{"compound": "NaFe2F6", "space_group": "P42/mnm", "method": "PBE+U", "total magnetic moment per atom [Bohr magnetons per atom]": 0.0}
{"compound": "cubic Co3Fe", "space_group": "Pm-3m", "method": "EAM (force field)", "average volume per atom [Å³ per atom]": 11}
{"compound": "In3Al3P5As", "space_group": "P3m1", "method": "MACE-MPA-0 (machine-learned potential)", "Voigt–Reuss–Hill shear modulus [GPa]": 34.29, "E_Hill [GPa]": 89.44, "elastic tensor component C11 [GPa]": 124.0, "elastic tensor component C12 [GPa]": 60.35, "elastic tensor component C13 [GPa]": 42.94, "elastic tensor component C33 [GPa]": 144.2}
{"compound": "rhombohedral Al3AsS3", "space_group": "R3m", "method": "DFT-r2SCAN", "volumetric mass density [g/cc]": 2.992, "average nearest-neighbor distance [Å]": 2.444, "a-axis lattice constant [Å]": 7.644, "cell parameter along the c axis [Å]": 8.295, "mean Al-site bond distance (CN = 3) [Å]": 2.516}
{"compound": "M'-YTaO4", "space_group": "P2/c", "system": "started as P2/c", "method": "DFT-PBE", "remark": "doubtful: it includes the strain energy of another functional's geometry", "heat of formation [eV per atom]": -3.3, "measured": "formation enthalpy -2067 kJ/mol, or -3.571 eV/atom (M' monoclinic, powder, 298 K, oxide melt solution calorimetry with literature oxide enthalpies)"}
{"compound": "1T-hafnium diselenide", "method": "PET-MAD-S 1.6+D3(BJ) (machine-learned potential)", "remark": "without LO-TO splitting", "highest optical phonon frequency at Γ [cm-1]": 229}
{"compound": "alpha-gallium oxide", "space_group": "R-3c", "method": "MACE-MPA-0 (machine-learned potential)", "average volume per atom [Å³ per atom]": 10, "measured": "Ga2O3 (C2/m): volume 10.44 Å³/atom (273 K, diffraction)"}
{"compound": "YScN2", "space_group": "C2/m", "method": "DFT-PBE", "remark": "doubtful: the gap is so narrow that the bands may be crossed or inverted", "calculated Eg [eV]": 0.1}